Computed values

rocksalt SrSe (space group Fm-3m, no. 225), 4 GPa
functional: PET-MAD-S 1.6+D3(BJ) (machine-learned potential)
average volume per atom: 28.1 Å³ per atom
experimental value: SrSe (Fm-3m) at ambient pressure: volume = 30.23 Å³/atom (diffraction)

Ba2SnTiO6 (space group P4/mmm, no. 123), uniaxial strain ∥ [100]: +3%
functional: r2SCAN+rVV10
calculated band gap Eg: 2.02 eV

CeO2 (space group I41/amd, no. 141)
functional: CHGNet 0.3.0 (machine-learned potential)
average volume per atom: 18.2 Å³ per atom
experimental value: CeO2 (Fm-3m): volume = 13.19 Å³/atom (295 K, diffraction)

TiSiC2 (space group P-4m2, no. 115)
functional: MACE-MPA-0 (machine-learned potential)
lowest Γ-point phonon frequency excluding acoustic modes (imaginary reported as negative): 186.5 1/cm

K2PtBr4 (space group P4/mmm, no. 123), (001) plane strained biaxially by +2.4%
functional: PBEsol
conduction-band effective mass: 0.74 m_e

InGaN2 (space group P-4m2)
functional: PBE+D4
remark: without LO-TO splitting
highest phonon wavenumber at q = 0 (without LO–TO splitting): 612 1/cm

CaB2SnO6 (space group R-3)
functional: PW91
average volume per atom: 11.3 Å³ per atom
experimental value: volume = 10.96 Å³/atom (diffraction)

Al4PAs3 (space group Pmm2), on the lattice of Ga4PAs3
functional: PBE0
calculated band gap Eg: 2.64 eV

cubic PbHfO3 (space group Pm-3m, no. 221), optimization started from an orthorhombic Pmmm cell
functional: LDA
formation energy from the elements: -2.89 eV atom⁻¹

Ag2PdSn (space group Pm, no. 6), (001) plane strained biaxially by +1%
functional: PBE
cell parameter a: 5.273 Å
cell parameter along the b axis: 4.796 Å
c lattice constant: 5.826 Å
mass per unit volume: 9.938 g/cm^3
average nearest-neighbor distance: 2.875 Å
shortest Pd–X distance (X in the first shell): 2.829 Å

SnGeO4 (space group P-421m, no. 113)
functional: PBEsol
calculated band gap Eg: 0.95 eV

Sr2ScNbO6 (space group Pmm2, no. 25)
functional: PBEsol
remark: without LO-TO splitting
highest phonon wavenumber at q = 0 (without LO–TO splitting): 783 1/cm

Y2GaAlN4 (space group P3m1), at 3 GPa
functional: PBE
hole effective mass mh* harmonically averaged over directions: 2.582 m_e

CaSn2ZnS4 (space group P4mm, no. 99), 2 GPa
functional: rVV10
DOS near EF (about ±0.2 eV): 0.192 states/eV per atom

Zr2HfS6 (space group P-3m1, no. 164)
functional: PBE
remark: doubtful: the cell is unstable against strain in DFT
stiffness matrix element C11: 129.6 GPa
stiffness matrix element C12: 78.90 GPa
stiffness matrix element C13: 107.1 GPa
stiffness matrix element C33: 100.5 GPa
stiffness matrix element C44: 52.97 GPa

Li2MgSi2O6 (space group R-3, no. 148)
functional: PBE
average volume per atom: 10.6 Å³ per atom